First-principles data

r2SCANh run on InAs (Cmc21) finished: mean atomic volume = 28 Å^3/atom; vs measured: InAs (F-43m): volume = 27.79 Å³/atom (diffraction)
rigid-ion Morse (force field) run on SrTiO3 (R3c) (remark: doubtful) finished: mean atomic volume = 12 Å^3/atom; vs measured: SrTiO3 (Pm-3m): volume = 11.85 Å³/atom (diffraction)
PET-OMat-S (machine-learned potential) run on InAg2BS4 (I-4) finished: mean atomic volume = 21 Å^3/atom
r²SCAN run on Ba2PCl (R-3m) finished: mean atomic volume = 36 Å^3/atom; vs measured: volume = 35.15 Å³/atom (diffraction)
r²SCAN run on LuLa3N2Se2F2 (Cm) finished: mean atomic volume = 21 Å^3/atom
r²SCAN run on LiNO2 (Imm2) finished: mean atomic volume = 10 Å^3/atom
PET-OMat-S (machine-learned potential) run on NbSi2 (Cmcm) finished: mean atomic volume = 15 Å^3/atom; vs measured: NbSi2 (P6222): volume = 14.60 Å³/atom (diffraction)
PBEsol run on In4NSbPAs (Cm) finished: mean atomic volume = 25 Å^3/atom
SCAN run on MgSbS2Br (C2/m) finished: mean atomic volume = 24 Å^3/atom
PBEsol run on HgCs2FBr3 (Immm) finished: mean atomic volume = 34 Å^3/atom
PET-OMAD-S (machine-learned potential) run on Li4K4SeS3 (I4mm) finished: mean atomic volume = 22 Å^3/atom
PBEsol run on CdBeSeTe (Pmm2), +1% uniaxial strain along [001] finished: mean atomic volume = 25 Å^3/atom
PET-OMat-S (machine-learned potential) run on alpha-ZnP2 (P43212), -2.25% uniaxial strain along [001] finished: mean atomic volume = 20 Å^3/atom; vs measured: unstrained ZnP2 (P43212): volume = 19.82 Å³/atom (diffraction)
LDA run on Nb4TaN5 (P-6m2) finished: mean atomic volume = 10 Å^3/atom
BEEF-vdW run on AgPd3 (Cmmm) finished: mean atomic volume = 16 Å^3/atom
SOGGA run on Mo2Si3C5 (R3m) finished: mean atomic volume = 11 Å^3/atom
HSE06 run on Al3In2As2Sb3 (R3m) finished: mean atomic volume = 29 Å^3/atom
OFR2 run on Rh2ScCa (P4/mmm) finished: mean atomic volume = 18 Å^3/atom
PBEsol run on Al2ScN3 (I-4m2), +2% uniaxial strain along [001] finished: mean atomic volume = 12 Å^3/atom
PBEsol run on Sr3CaS4 (Cmmm) finished: mean atomic volume = 26 Å^3/atom
r2SCAN+rVV10 run on Ru3Ir (Pmm2) finished: mean atomic volume = 14 Å^3/atom
r²SCAN run on Ti2HfSiC4 (P3m1), +1.6% biaxial strain in the (0001) plane finished: mean atomic volume = 13 Å^3/atom
PBEsol run on BaCuF3 (Pm-3m) finished: mean atomic volume = 15 Å^3/atom
AM05 run on Fr2Ga2Sb2O (C2/m) finished: mean atomic volume = 32 Å^3/atom